First-principles data

Q: What does evGW0@r²SCAN give for ordered Sc0.5Al0.5N in P-4m2 ((001)-plane biaxial strain: +2%, cell clamped out of plane)?
A: The calculated min. direct gap is 4.524 eV.

Task: estimate the vdW-DF-cx result for Al2AsPSe6Te2 in P1 (lattice parameters set to Ga2AsPSe6Te2 values).
Answer: calculated min. direct gap 0.714 eV

Q: What does PBEsol give for AlPt2Zr2Sb in I-42d (lattice parameters set to Zr2Ni2AlSb values)?
A: The calculated min. direct gap is 1.179 eV.

Q: What does r²SCAN give for Ca3PCl3 in Cmmm?
A: The calculated min. direct gap is 2.163 eV.

Task: estimate the PBEsol result for In3NaP2Se2 in P-4m2.
Answer: calculated min. direct gap 0.691 eV

Task: estimate the HSE06 result for InB4P4Sb in I-4 (lattice parameters set to GaB4P4Sb values).
Answer: calculated min. direct gap 2.182 eV

Q: What does r²SCAN give for ZnCd3Te4 in I-42m?
A: The calculated min. direct gap is 1.270 eV.

Q: What does HSE06 give for HgSnSe2 in R3m?
A: The calculated min. direct gap is 0.698 eV.

Q: What does HSE06 give for SnSi2 in I41/amd (-0.8% biaxial strain in the (110) plane)?
A: The calculated min. direct gap is 0.554 eV.

Q: What does HSE06 give for ordered Mg0.8Hg0.2Se0.4Te0.6 in Imm2 (lattice parameters set to Mg4MnSe2Te3 values)?
A: The calculated min. direct gap is 1.995 eV.

Q: What does LDA give for CdZn2SeTe2 in P2 (-1.2% uniaxial strain along [010])?
A: The calculated min. direct gap is 0.298 eV.

Q: What does r²SCAN give for Li6OTe2 in Fm-3m?
A: The calculated min. direct gap is 1.988 eV.

Q: What does M06 give for ZnLiAsO4 in I-4 (lattice parameters set to LiZnPO4 values)?
A: The calculated min. direct gap is 6.444 eV.

Task: estimate the DD-PBE0 result for α-quartz silicon(IV) oxide ((0001)-plane biaxial strain: +2%, cell clamped out of plane).
Answer: calculated min. direct gap 10.61 eV
Experimentally, unstrained SiO2 (P42/mnm) has an optical gap of 8.75 eV (single crystal, 290 K, optical absorption threshold).

Q: What does PBEsol give for WCdCa2O6 in I4/m (at 6 gigapascals)?
A: The calculated min. direct gap is 2.754 eV.

Q: What does revPBE0 give for AlSCl in P3m1 (+1.5% uniaxial strain along [1-100])?
A: The calculated min. direct gap is 5.897 eV.